First-principles data

formula & space group & system & experimental value & method & remark & mean atomic volume [A^3/atom] \\
\hline
Bi$_6$S$_2$Se$_2$Te$_5$ & C2/m & - & - & r²SCAN+D3(BJ) & - & 32 \\
V3B4 & Immm & +1.5% uniaxial strain along [001] & unstrained V3B4 (Immm): volume 8.52 Å³/atom (diffraction) & PBEsol & - & 8 \\
NbBiBa$_2$O$_6$ & P$\bar{1}$ & - & - & SevenNet-0 (machine-learned potential) & - & 16 \\
1T-NbSe$_2$ & - & -2.4% axial strain in the [1$\bar{1}$00] direction & unstrained NbSe2 (P-6m2): volume 22.24 Å³/atom (diffraction) & GFN1-xTB (tight binding) & - & 17 \\
C$_6$H$_{13}$ClN$_2$ & Cmc2$_1$ & - & volume 8.63 Å³/atom (295 K, diffraction) & HSE06+D3(BJ) & - & 8 \\
IrPt4Ag3 & P3m1 & +1.5% biaxial strain in the (0001) plane & - & PBEsol & - & 16 \\
LuCuP2 & P4/nmm & - & - & PBEsol & - & 15 \\
Ag$_6$Ti$_2$HfMg$_3$ & Cmmm & +1% axial strain in the [100] direction & - & MACE-MPA-0 (machine-learned potential) & doubtful: it relaxed to a cell whose proportions differ from the given one's by over 8% & 18 \\
GaNi$_2$Fe & P4/mmm & at 7.5 GPa & - & r²SCAN & doubtful & 11 \\
Ti$_4$AsSb$_2$Bi & P2/m & - & - & PBEsol & - & 20 \\
Mo4Ag & I4/m & - & - & EAM (force field) & - & 16 \\
Rh$_5$Hf & Cmmm & ε$_{biax}$ = +0.5% in the (001) plane & - & r²SCAN & - & 15 \\
ZnMgSrF$_6$ & P312 & ε$_{biax}$ = +1% in the (0001) plane & - & r²SCAN & - & 14 \\
GaBa$_2$Se$_4$ & P2$_1$/c & - & - & PBEsol & - & 30 \\
Pb$_4$GeS$_5$ & I4 & ε$_{biax}$ = -1.6% in the (001) plane & - & PBEsol & - & 24 \\
MnRu3Co2 & Amm2 & - & - & PBEsol & - & 12 \\
C$_3$H$_5$N$_5$ & P2$_1$/c & - & volume 9.01 Å³/atom (298 K, diffraction) & rVV10 & - & 9 \\
In$_2$Mg$_3$Si$_3$ & Immm & - & - & PBEsol & - & 19 \\
MgCaGe & P$\bar{6}$2m & +0.8% axial strain in the [0001] direction & - & PET-OMat-S (machine-learned potential) & - & 23 \\
TiNi & P$\bar{3}$ & ε$_{biax}$ = +2% in the (0001) plane & unstrained TiNi (P-3): volume 13.66 Å³/atom (diffraction) & PBEsol & - & 13 \\
In$_3$B$_3$PSb$_5$ & Pmm2 & - & - & PBEsol & - & 21 \\
ordered Al$_{0.5}$Ga$_{0.5}$ & R$\bar{3}$m & ε$_{biax}$ = -1% in the (0001) plane & - & MACE-MPA-0 (machine-learned potential) & - & 17 \\
Tl2SeCl4Br2 & I4/mmm & +3% biaxial strain in the (001) plane & - & HSE06 & - & 31 \\
orthorhombic-I HfO2 & Pbca & -1% uniaxial strain along [100] & unstrained HfO2 (Pbca): volume 11.04 Å³/atom (diffraction) & PET-OMAD-S (machine-learned potential) & - & 11 \\
AuLuSi & P$\bar{6}$m2 & - & volume 18.79 Å³/atom (diffraction) & PET-OMat-S (machine-learned potential) & - & 19 \\
Bi$_2$AsSe$_2$ & C2/m & at 8 GPa & - & PET-OMAD-S+D3(BJ) (machine-learned potential) & - & 22 \\
CsCl-type PdMn & - & ε$_{biax}$ = -2% in the (111) plane & unstrained PdMn (Pm-3m): volume 15.63 Å³/atom (diffraction) & SevenNet-l3i5 (machine-learned potential) & not the ground state & 15 \\
SnBa & Cmcm & - & volume 38.53 Å³/atom (diffraction) & PET-OMat-S (machine-learned potential) & - & 41 \\
Mo$_3$GeSi$_5$ & I4mm & ε$_{biax}$ = +1% in the (110) plane & - & optPBE-vdW & - & 14 \\
SnLi$_2$F$_6$ & P321 & ε$_{biax}$ = -1% in the (10$\bar{1}$0) plane & - & HSE06 & doubtful: the cell isn't fully relaxed & 12 \\
ordered AuAl$_{0.5}$Ga$_{0.5}$Se$_2$ & I222 & - & - & BEEF-vdW & doubtful: it relaxed to a cell whose proportions differ from the given one's by over 8% & 28 \\
PdBiSe & P213 & - & - & r²SCAN & - & 23 \\